GGA-PBEsol run on Nb1 O4 Zr1 (space group P2_1/m, No. 11) (remark: doubtful) finished: DOS near EF (about ±0.4 eV) = 0.544 states/eV per atom
LDA run on Pb2 S1 Se2 Zn1 (space group Cm, No. 8) finished: V/N = 25 Å^3/atom
r²SCAN run on CoAl2 (space group P-3m1) finished: total magnetic moment per atom = 0.3 μ_B/atom
GGA-PBEsol run on paraelectric LiNbO3 finished: hole conductivity effective mass (directional harmonic mean) = 1.763 m0
PW91 run on ScInN2 (space group C2/m) finished: calculated energy gap = 1.4 eV
PBE+D3 run on ordered Ag2Sb0.25As0.75 (space group Amm2, No. 38), constrained to the Cu8SbAs3 lattice finished: DOS near EF (about ±0.4 eV) = 0.271 states/eV per atom
PET-OMat-S (machine-learned potential) run on YCo2Si2 (space group I4/mmm) finished: E_f = -0.8 eV/atom
r²SCAN run on Br1 Cs1 I2 Sn1 (space group Imma, No. 74), ordered C2/m structure finished: relative energy E_rel (reference: P4/mmm ordering) = 3.608 meV/atom
GGA-PBEsol run on Cd1 Sb2 Si1 (space group P4/mmm, No. 123) finished: DOS near EF (about ±0.2 eV) = 0.470 states/eV per atom
GFN1-xTB (tight binding) run on ordered InP0.25As0.75 (space group Cm, No. 8) finished: V/N = 28 Å^3/atom
GGA-PBEsol run on Li1 O3 Ta1 (space group R3c, No. 161), external pressure of 12 GPa finished: V/N = 10 Å^3/atom; vs measured: Li1 O3 Ta1 (R3c) at ambient pressure: volume = 10.56 Å³/atom (diffraction)
GGA-PBE run on ordered Ge0.5Si0.5O2 (space group C222_1, No. 20) finished: E_f = -2.1 eV/atom
GGA-PBE run on Nb2CuCo (space group P4/mmm), -2% uniaxial strain along [110] finished: DOS near EF (about ±0.4 eV) = 0.960 states/eV per atom, largest atomic spin magnetic moment = 0.681 Bohr magnetons, strain energy Es = 0.631 meV/atom, uniaxial stress (tension positive) = -0.691 GPa
r²SCAN run on Mg4Zn3O7 (space group R-3m), +1.2% biaxial strain in the (0001) plane finished: hole conductivity effective mass (directional harmonic mean) = 1.325 m0, strain energy Es = 3.202 meV/atom, mean biaxial stress (tension positive) = 4.426 GPa
r2SCAN+D3(BJ) run on W3ReS4Se4 (space group P3m1), +2% biaxial strain in the (0001) plane, other dimensions held finished: DOS near EF (about ±0.4 eV) = 0.237 states/eV per atom, strain energy Es = 8.105 meV/atom, mean biaxial stress (tension positive) = 3.505 GPa
GGA-PBEsol run on Nb1 O10 Ta2 V1 (space group Pm, No. 6) finished: electron effective mass = 0.62 m0
GGA-PBEsol run on C2 In1 V1 (space group R3m, No. 160), +3% isotropic strain within the (11-20) plane finished: unit-cell edge length a = 3.460 angstrom, lattice constant c = 16.78 angstrom, crystal density = 5.593 g cm⁻³, average distance from each atom to its closest neighbor = 1.958 angstrom, min. V–1NN distance = 1.807 angstrom, first-shell V bond distance (max.) = 2.064 angstrom
PBE+U run on Ba1 Mn2 O7 Pr2 (space group Cmcm, No. 63) finished: unit-cell edge length a = 20.71 angstrom, lattice parameter b = 5.662 angstrom, lattice constant c = 5.594 angstrom
AM05+U run on Cs2Fe2Cl3I3 (space group Cm) finished: total magnetic moment per atom = 0.8 μ_B/atom
GGA-PBE run on Cd (space group R-3m) (remark: doubtful) finished: unit-cell edge length a = 4.854 angstrom
GGA-PBE run on Si6 Sn1 (space group R3m, No. 160), constrained to the GeSi6 lattice finished: DOS near EF (about ±0.4 eV) = 0.080 states/eV per atom
GGA-PBE run on Hf1 Si4 Ti2 W1 (space group Pm, No. 6), +2% strain along [010], no Poisson relaxation finished: DOS near EF (about ±0.2 eV) = 0.613 states/eV per atom
LDA run on Mo1 S4 Ti1 (space group P-6m2, No. 187) (remark: doubtful) finished: DOS near EF (about ±0.2 eV) = 0.215 states/eV per atom
r²SCAN run on O8 Si1 Ti3 (space group C2/m, No. 12), constrained to the Sn3SiO8 lattice finished: hole conductivity effective mass (directional harmonic mean) = 2.100 m0
GGA-PBE run on ordered Si0.5Sn0.5 (space group P6_3/mmc, No. 194) finished: crystal density = 5.354 g cm⁻³, average distance from each atom to its closest neighbor = 2.844 angstrom, unit-cell edge length a = 3.844 angstrom, lattice constant c = 7.116 angstrom, minimum distance from Sn to any other atom = 2.844 angstrom
GGA-PBE run on 4H-SiC, +3% isotropic strain within the (0001) plane finished: hole conductivity effective mass (directional harmonic mean) = 0.524 m0, strain energy Es = 31.78 meV/atom, mean biaxial stress (tension positive) = 15.30 GPa; vs measured: unstrained SiC (4H, P63mc): hole mass = 1 m_e (300 K)
PET-MAD-S 1.6 (machine-learned potential) run on As1 Ga1 In1 N1 (space group R3m, No. 160), +2.4% isotropic strain within the (0001) plane finished: strain energy Es = 6.058 meV/atom, mean biaxial stress (tension positive) = 2.204 GPa
SevenNet-l3i5 (machine-learned potential) run on InGaAl2O6 (space group R3), +1.6% uniaxial strain along [0001] finished: V/N = 10 Å^3/atom
GGA-PBE run on Al1 Ir3 (space group P-3m1, No. 164) finished: E_f = -0.3 eV/atom
PET-OMat-S (machine-learned potential) run on Cd1 La1 Li1 Sb2 (space group Pmmm, No. 47) finished: modulus of rigidity (Hill average) = 23.16 GPa, polycrystalline Young's modulus (Hill) = 58.18 GPa, Poisson's ratio (Hill) = 0.256, longitudinal acoustic velocity (polycrystalline average) = 3.357 km s⁻¹, shear sound speed (polycrystalline) = 1.923 km s⁻¹, Debye temperature from elastic wave velocities = 213.1 K
SevenNet-l3i5+D3(BJ) (machine-learned potential) run on orthorhombic BaTiO3, external pressure of 3 GPa finished: V/N = 13 Å^3/atom; vs measured: BaTiO3 (Amm2) at ambient pressure: volume = 12.85 Å³/atom (diffraction)
GGA-PBEsol run on Al5 Co1 Cu1 Ir1 Pt2 (space group Pm, No. 6) finished: average nearest-neighbor distance at the 8-coordinate Pt site = 2.628 angstrom